monoclinic NaOH, biaxially strained by +0.75% in the (010) plane | DFT-PBEsol | longest H–X distance (X = first-shell neighbor) 0.978 Å | strain perpendicular to the (010) plane -0.219 %
YTaO4 (P-4m2, #115) | DFT-PBEsol (remark: doubtful: it includes the strain energy of another functional's geometry) | formation energy -3.2 eV atom⁻¹; vs lab value: YTaO4 (M' monoclinic, P2/c): formation enthalpy -2067 kJ/mol (powder, 298 K, oxide melt solution calorimetry with literature oxide enthalpies)
Mn3TeO6 (R-3, #148), biaxially strained by -1.5% in the (11-20) plane | PET-OMat-S (machine-learned potential) (remark: not the ground state) | strain energy Es 3.465 meV atom⁻¹ | mean in-plane normal stress in the tension-positive convention -2.945 GPa
EuTiO3 (I4/mcm) | DFT-PBEsol | volume per atom 12 Å^3/atom; vs lab value: EuTiO3 (Pm-3m): volume 11.91 Å³/atom (diffraction)
fcc Sn, uniaxially strained by +1.2% along [111] | DFT-PBEsol (remark: doubtful: the k-mesh, or the interpolation on it, may be too coarse) | strain energy Es -0.984 meV atom⁻¹ | uniaxial stress σ (positive in tension) -0.593 GPa
MgPb2S2Se (Immm, #71) | SCAN (remark: doubtful: it includes the strain energy of another functional's geometry) | formation energy -0.9 eV atom⁻¹
HfTaNi6 (P-6m2), +2% biaxial strain in the (11-20) plane | DFT-PBEsol | DOS within ~0.2 eV of EF 0.467 states/eV per atom | strain energy Es 11.69 meV atom⁻¹ | mean in-plane normal stress in the tension-positive convention 7.788 GPa
Re3Ga (Cmcm, #63) | DFT-r2SCAN | volume per atom 15 Å^3/atom
MgI2 (R-3m, #166), biaxially strained by -1.6% in the (0001) plane | PBE+D3(BJ) | a-axis length 4.058 Å | lattice constant c 20.72 Å | D_calc 4.688 g cm⁻³ | ⟨dNN⟩ 2.895 Å | shortest I nearest-neighbour distance 2.895 Å | longest I–X distance (X = first-shell neighbor) 2.895 Å; vs lab value: unstrained MgI2 (hexagonal, P-3m1): density 4.43 g/cm³
Li4HgGeO4 (C2/m) | SevenNet-0 (machine-learned potential) (remark: without LO-TO splitting) | highest-frequency Γ mode without LO–TO splitting 683 cm^-1
NiAl3 (R-3m), +0.75% uniaxial strain along [0001] | PET-OMat-S (machine-learned potential) | volume per atom 15 Å^3/atom
SrMg (Pm-3m), on the lattice of SrCd | SevenNet-l3i5 (machine-learned potential) (remark: without LO-TO splitting) | highest-frequency Γ mode without LO–TO splitting 154 cm^-1